* Mn5Si3-type Zr5Si3: MS2 ΔE_f -0.82 eV per atom; vs observed: formation enthalpy = -614.2 kJ/mol (hexagonal)
* NaBrO3 (space group P213): BLYP (remark: of the electrons alone, at long wavelengths) index of refraction 1.64, birefringence Δn 0.000; vs observed: refractive index = 1.6168 (cubic, at 589 nm)
* zero-dimensional perovskite Cs4PbBr6: revTPSS a-axis length 13.939 Å, unit-cell parameter c 17.480 Å; vs observed: a = 13.719, c = 17.308 Å (trigonal zero-dimensional halide, powder, 298 K, hexagonal setting, synchrotron XRD)
* rock-salt CrN, single point on the r2SCAN geometry: B3LYP calculated electronic band gap 1.72 eV
* hcp Zn (space group P63/mmc): MS2 B_0 87 GPa; vs observed: bulk modulus = 69.4 GPa
* LiAlSi2O6 (space group C2/c): HSE06 shear modulus (isotropic average) 82.7 GPa, E (polycrystalline average) 208 GPa, isotropic transverse contraction ratio 0.259, c11 224 GPa, c12 94.7 GPa, c13 106 GPa; vs observed: shear modulus = 72 GPa (spodumene, single crystal, 298 K, isotropic aggregate value), Poisson's ratio = 0.26 (spodumene, isotropic Voigt-Reuss-Hill average from single-crystal elastic constants); LiAlSi2O6 (keatite type, P41212): Young's modulus = 118 GPa (ceramic)
* KSi2P3 (space group C2/c): HSE06 calculated min. direct gap 1.82 eV
* NaCl-type BaO: PBE0 shear modulus (isotropic average) 37.8 GPa, E (polycrystalline average) 97.2 GPa, isotropic transverse contraction ratio 0.287, c11 127 GPa, c12 50.2 GPa, c13 50.2 GPa; vs observed: shear modulus = 36.7 GPa (rock salt, 280 K, adiabatic, Hill average of single-crystal constants, ultrasonic pulse), Poisson's ratio = 0.287 (rock salt, 296 K, adiabatic, Hill average of single-crystal constants, ultrasonic pulse), C11 = 122 GPa (cubic, single crystal, 298 K), C12 = 48.1 GPa (single crystal, 293 K, ultrasonic)
* magnetite (Fe3O4) (space group No. 227): rVV10 (remark: without LO-TO splitting) highest optical phonon frequency at Γ 599 cm⁻¹; vs observed: highest zone-centre phonon = 664.9 cm⁻¹ (inverse spinel, A1g Raman mode, Raman spectroscopy)
* rock-salt SmTe, 4f states included as valence states: LDA+U c33 110 GPa, c44 16.6 GPa, c66 16.6 GPa
* gamma-Ag2WO4 (space group No. 227): HSEsol calculated min. direct gap 3.20 eV; vs observed: band gap = 3.21 eV (powder, diffuse reflectance)
* orthorhombic BiCu3S3 (space group No. 19), single point on the r2SCAN geometry: HSE06 calculated min. direct gap 1.86 eV; vs observed: BiCu3S3 (P212121): smallest direct gap = 1.18 eV (film, 80 K, optical absorption onset)